crystal	space group	case	functional	remark	result	measured
calcium peroxide	C2/c, No. 15	strontium incorporated on the calcium sublattice (Sr$_{Ca}$), 1 of 18 replaced	DFT (PBEsol)	doubtful: the cell isn't fully relaxed	calculated largest gap near E$_{F}$ 3.062 eV; calculated gap between the highest occupied and lowest unoccupied levels 3.062 eV	-
ordered In$_{0.5}$Ga$_{0.5}$P$_{0.5}$As$_{0.5}$	P$\bar{4}$m2, No. 115	neutral arsenic-on-phosphorus antisite (As$_{P}$) (next to 4 Ga), 32 atoms per supercell	hybrid DFT (HSE06)	-	calculated largest gap near E$_{F}$ 1.171 eV; calculated gap between the highest occupied and lowest unoccupied levels 1.171 eV	-
LiNbO3-type magnesium titanate	-	sodium incorporated on the magnesium sublattice (Na$_{Mg}$), 1 of 8 replaced	B1WC	-	calculated largest gap near E$_{F}$ 4.311 eV; calculated gap between the highest occupied and lowest unoccupied levels 0.000 eV; net μ$_{spin}$ per cell 1 μB; maximum site-projected spin moment 0.136 μB	undoped MgTiO3 (R-3): band gap = 3.7 eV (298 K)
tetragonal PTO	P4mm, No. 99	selenium incorporated on the lead sublattice (Se$_{Pb}$), 1 of 6 replaced	DD-PBE0	doubtful	calculated largest gap near E$_{F}$ 1.701 eV	-
Zr2TiS3Se3	-	Sn substituting for Zr (next to 3 S and 3 Se) in a sheet, 1 in 6	r2SCAN+rVV10	-	calculated largest gap near E$_{F}$ 0.321 eV; calculated gap between the highest occupied and lowest unoccupied levels 0.321 eV	-
cesium tetrachloromanganate(II)	C2/m, No. 12	-	DD-RSH-CAM	-	calculated largest gap near E$_{F}$ 7.534 eV; calculated gap between the highest occupied and lowest unoccupied levels 7.534 eV; maximum site-projected spin moment 4.665 μB	Cs2MnCl4 (α (low-temperature, K2NiF4 type), I4/mmm): ordered moment = 4.9 μB (for Mn, 4.2 K, neutron diffraction)
AlAs$_{5}$B$_{2}$Ga$_{2}$	Cm, No. 8	tellurium incorporated on the boron sublattice (Te$_{B}$) (site 1 of 2), 1 of 12 replaced	hybrid DFT (HSE06)	-	calculated largest gap near E$_{F}$ 0.466 eV; calculated gap between the highest occupied and lowest unoccupied levels 0.000 eV	-
ordered AlAs$_{0.75}$Sb$_{0.25}$	I$\bar{4}$2m, No. 121	bismuth incorporated on the antimony sublattice (Bi$_{Sb}$), 1 of 4 replaced	M05	-	calculated largest gap near E$_{F}$ 2.548 eV; calculated gap between the highest occupied and lowest unoccupied levels 2.548 eV	-
fergusonite yttrium niobate	-	molybdenum incorporated on the yttrium sublattice (Mo$_{Y}$), 1 of 4 replaced	DFT (r2SCAN)	-	calculated largest gap near E$_{F}$ 2.024 eV; calculated gap between the highest occupied and lowest unoccupied levels 1.422 eV	undoped YNbO4 (monoclinic fergusonite, C2/c): band gap = 4.55 eV (powder, UV-vis diffuse reflectance)
CuSe$_{2}$Y	P2$_{1}$/c, No. 14	-	hybrid DFT (HSE06)	-	calculated largest gap near E$_{F}$ 1.861 eV; calculated gap between the highest occupied and lowest unoccupied levels 1.861 eV	-
Bi$_{4}$Sb$_{2}$SeTe$_{8}$	-	free-standing 2D crystal	DFT (LDA)	-	calculated largest gap near E$_{F}$ 0.624 eV; calculated gap between the highest occupied and lowest unoccupied levels 0.624 eV	-
calcium orthovanadate	C2/m, No. 12	germanium incorporated on the vanadium sublattice (Ge$_{V}$), 1 of 8 replaced	hybrid DFT (HSE06)	-	calculated largest gap near E$_{F}$ 3.123 eV; calculated gap between the highest occupied and lowest unoccupied levels 2.043 eV; net μ$_{spin}$ per cell 1 μB; maximum site-projected spin moment 0.767 μB	undoped Ca3V2O8 (R3c): optical gap = 3.5 eV (fundamental absorption boundary, optical absorption)
AgBaLaS$_{3}$	P2$_{1}$/m, No. 11	neutral sulfur-site vacancy (V$_{S}$) (6-fold site), 24 atoms per supercell	hybrid DFT (HSE06)	-	calculated largest gap near E$_{F}$ 1.447 eV; calculated gap between the highest occupied and lowest unoccupied levels 1.447 eV	-
ordered Sc$_{0.5}$Ga$_{0.25}$Al$_{0.25}$N	Pm, No. 6	zinc incorporated on the gallium sublattice (Zn$_{Ga}$), 1 of 4 replaced	DD-RSH-CAM	doubtful	calculated largest gap near E$_{F}$ 2.295 eV	-
Ga4Al4NP7	P1	Hg substituting for Ga (site 3 of 4), 1 in 8	DFT (r2SCAN)	-	calculated largest gap near E$_{F}$ 1.232 eV; calculated gap between the highest occupied and lowest unoccupied levels 0.000 eV	-
hexagonal GaTe	P63/mmc	Sc substituting for Ga, 1 in 16	HSE12s+SOC	-	calculated largest gap near E$_{F}$ 0.777 eV; calculated gap between the highest occupied and lowest unoccupied levels 0.777 eV	GaTe (P63/mmc): smallest direct gap = 1.45 eV (film, optical transmission)
Bi$_{2}$F$_{8}$Ni	-	hafnium incorporated on the bismuth sublattice (Hf$_{Bi}$) in a sheet, 1 of 6 replaced	HISS	not the ground state; doubtful	calculated largest gap near E$_{F}$ 2.366 eV	-
wadsleyite (magnesium orthosilicate)	Imma, No. 74	titanium incorporated on the magnesium sublattice (Ti$_{Mg}$) (site 1 of 3), 1 of 8 replaced	LDA+U	-	calculated largest gap near E$_{F}$ 3.255 eV; calculated gap between the highest occupied and lowest unoccupied levels 0.931 eV	undoped Mg2SiO4 (forsterite, Pnma): band gap = 7.8 eV
copper aluminum ditelluride	I$\bar{4}$2d, No. 122	lithium incorporated on the copper sublattice (Li$_{Cu}$), 1 of 8 replaced	hybrid DFT (HSE06)	-	calculated largest gap near E$_{F}$ 2.258 eV; calculated gap between the highest occupied and lowest unoccupied levels 2.258 eV	undoped CuAlTe2 (chalcopyrite, I-42d): band gap = 2.06 eV (300 K)
Zn2In2S5	-	neutral Zn vacancy (site 1 of 2) in a sheet, 36-atom cell	hybrid DFT (HSE06)	doubtful: the moment doesn't fit the electron count, so bands are partly filled on this k-mesh	calculated largest gap near E$_{F}$ 0.388 eV; calculated gap between the highest occupied and lowest unoccupied levels 0.000 eV; net μ$_{spin}$ per cell 1 μB; maximum site-projected spin moment 0.500 μB	-
LiCO2	P21/c	Si substituting for C, 25% Si	r2SCAN0	-	calculated largest gap near E$_{F}$ 5.784 eV; calculated gap between the highest occupied and lowest unoccupied levels 5.784 eV	-
ordered Sn$_{0.5}$Ge$_{0.5}$Se	Cm, No. 8	neutral germanium-site vacancy (V$_{Ge}$) (site 1 of 4), 48 atoms per supercell	DFT (LDA)	-	calculated largest gap near E$_{F}$ 0.243 eV; calculated gap between the highest occupied and lowest unoccupied levels 0.000 eV	-
α-cristobalite germania	P4$_{1}$2$_{1}$2, No. 92	-	CAM-B3LYP	-	calculated largest gap near E$_{F}$ 8.722 eV; calculated gap between the highest occupied and lowest unoccupied levels 8.722 eV	GeO2 (rutile, P42/mnm): band gap = 4.68 eV (10 K, optical absorption)
MoInF6	R-3	W substituting for Mo, 1 in 4	CAM-B3LYP	-	calculated largest gap near E$_{F}$ 5.304 eV; calculated gap between the highest occupied and lowest unoccupied levels 5.304 eV; net μ$_{spin}$ per cell 6 μB; maximum site-projected spin moment 2.023 μB	-